Simulation summary

We ran DFT (PBE) on Pb2TiRuO6 (space group #123) and found that its enthalpy of formation is -1.61 eV/atom. We ran DFT-LDA on 21R-silicon carbide (space group #160) (+1.2% biaxial strain parallel to (0001)) and found that its computed band-gap energy is 1.82 eV. Experimentally, unstrained SiC (21R, R3m) has a band gap of 2.86 eV (4.2 K, indirect, exciton gap (exciton binding energy not added)). When VPt3SSe7 (space group #156) is calculated with DFT (PBE) (remark: doubtful: it includes the strain energy of another functional's geometry), the enthalpy of formation is -0.43 eV/atom. We ran DFT (PBE) on Li2CaSi2O6 (space group #148) and found that its atomic volume is 13.5 Å^3/atom. We ran PBE+U on Gd2RuNi2B6 (space group Cmmm) and found that its net spin moment is 1.28 μB per atom. We ran DFT (r2SCAN) on SrAu5 (space group #191) and found that its atomic volume is 21.4 Å^3/atom. Experimentally, it has a volume of 21.10 Å³/atom (diffraction). We ran DFT (r2SCAN) on TaNbN2 (space group #156) (under an applied pressure of 5 GPa) and found that its atomic volume is 12.8 Å^3/atom. We ran DFT (PBEsol) on EuZnSi (space group #71) and found that its density of states N(E) averaged over approximately E_F ± 0.2 eV is 1.710 states/eV per atom, its degree of spin polarisation around E_F is 90.01 % and its maximum site-projected spin moment is 6.499 μ_B. We ran PET-OMat-S+D3(BJ) (machine-learned potential) on delafossite copper indium oxide and found that its atomic volume is 13.9 Å^3/atom. Measurements on CuInO2 (R-3m) find a volume of 13.60 Å³/atom (diffraction). We ran rigid-ion Morse (force field) on cuprous oxide (Cu2O) (space group #224) (+4.5% biaxial strain parallel to (001)) (remark: without LO-TO splitting) and found that its highest phonon wavenumber at q = 0 (without LO–TO splitting) is 746 cm-1. Experiment gives unstrained Cu2O (Pn-3m) a highest zone-centre phonon of 79 meV (Γ4- (Γ15-) mode). When Ga5AlP3As3 (space group #25) ([001] axis strained uniaxially by +1%) is calculated with GFN1-xTB (tight binding), the strain energy per atom is 0.446 meV atom⁻¹ and the uniaxial tensile stress (negative in compression) is 0.635 GPa. When Ge9Si (space group I-4m2) (+1.2% shear strain between [001] and [100]) is calculated with Tersoff (force field) (remark: without LO-TO splitting), the highest phonon wavenumber at q = 0 (without LO–TO splitting) is 433 cm-1. When Sn4SiSe10 (space group #164) is calculated with hybrid DFT (HSE06), the computed band-gap energy is 0.87 eV. We ran MACE-MPA-0+D3(BJ) (machine-learned potential) on InGaSSe (space group P3m1) (+1.2% biaxial strain in the (0001) plane) and found that its atomic volume is 26.4 Å^3/atom. We ran DFT (PBE) on Ta2MoCo9 (space group #160) (-0.8% biaxial strain parallel to (0001)) and found that its density of states N(E) averaged over approximately E_F ± 0.4 eV is 0.938 states/eV per atom. When niobium dioxide (NbO2) (space group #141) ([110] axis strained uniaxially by +0.5%) is calculated with PET-MAD-S 1.6 (machine-learned potential), the atomic volume is 11.9 Å^3/atom. In experiments on unstrained NbO2 (I41/a), the volume is 11.59 Å³/atom (diffraction). When rock-salt silver chloride is calculated with DFT (r2SCAN), the atomic volume is 21.3 Å^3/atom. As measured, it has a volume of 21.33 Å³/atom (diffraction). We ran MACE-MPA-0 (machine-learned potential) on SrSc2HfO6 (space group R32) (remark: without LO-TO splitting) and found that its highest phonon wavenumber at q = 0 (without LO–TO splitting) is 711 cm-1. We ran DFT-LDA on tin dioxide (SnO2) (space group #152) and found that its atomic volume is 14.7 Å^3/atom. In the lab, SnO2 (P42/mnm) shows a volume of 11.91 Å³/atom (diffraction). We ran PW91 on MgZnSn2O6 (space group R3) and found that its m_e* is 0.25 m₀. When WTa3O8 (space group Pmmm) (-0.8% uniaxial strain along [100]) is calculated with DFT (PBE), the cell length a is 2.823 Å, the lattice parameter b is 7.078 Å, the length of lattice vector c is 7.092 Å, the density is 10.02 g/cc, the mean NN distance is 2.021 Å and the shortest center-to-vertex distance in the Ta coordination polyhedron is 2.017 Å. We ran DFT (PBEsol) on InAlSb2 (space group Pmn21) (-0.75% biaxial strain in the (100) plane) and found that its atomic volume is 31.5 Å^3/atom. When GeSi3 (space group P21/m) is calculated with GFN1-xTB (tight binding), the softest optical mode frequency at q = 0 (negative if unstable) is 56.83 cm-1. When MnFeCoNi (space group #156) is calculated with MACE-MPA-0 (machine-learned potential), the arithmetic mean of the Voigt and Reuss shear moduli is 76.75 GPa, the Young's modulus (Voigt–Reuss–Hill average) is 200.5 GPa, the elastic stiffness coefficient c11 is 285.9 GPa, the elastic stiffness coefficient c12 is 140.8 GPa, the elastic stiffness coefficient c13 is 86.14 GPa and the elastic stiffness coefficient c33 is 353.2 GPa. Experimentally, MnFeCoNi (Fm-3m) has a shear modulus of 77 GPa (polycrystal).